Simulation summary

In experiments on HfO2 (P21/c), the volume is 11.53 Å³/atom (diffraction). We ran PET-MAD-S 1.6 (machine-learned potential) on polar orthorhombic HfO2 (space group Pca2_1, orthorhombic) and found that its volume is 11.1 Å³ per atom.

We ran PBE on SrHfBi2Sb4 (space group P4/mmm) (at 2 GPa) and found that its volume is 27.8 Å³ per atom.

As measured, unstrained BaSi2 (P-3m1) has a volume of 25.20 Å³/atom (diffraction). We ran PW91 on trigonal BaSi2 (-4.5% biaxial strain in the (0001) plane) and found that its volume is 24.6 Å³ per atom.

When ordered PbHf0.5Ti0.5O3 (space group P4mm, tetragonal) (at 5 GPa) is calculated with PW91, the volume is 13.2 Å³ per atom.

When LiInTe2 (space group P-4m2) is calculated with MS2, the volume is 32.6 Å³ per atom.

We ran r2SCAN on SnNiCoSi (space group P4mm, tetragonal) (-1% biaxial strain in the (001) plane) and found that its volume is 13.6 Å³ per atom.

In the lab, LaRu3Si2 (P63/m) at ambient pressure shows a volume of 16.55 Å³/atom (diffraction). When LaRu3Si2 (space group P6/mmm) (at 12 GPa) is calculated with CHGNet 0.3.0 (machine-learned potential), the volume is 15.9 Å³ per atom.

Experimentally, AlLaO3 (Pm-3m) has a volume of 11.08 Å³/atom (diffraction). When cubic AlLaO3 (space group Pm-3m, cubic) is calculated with optB86b-vdW, the volume is 10.9 Å³ per atom.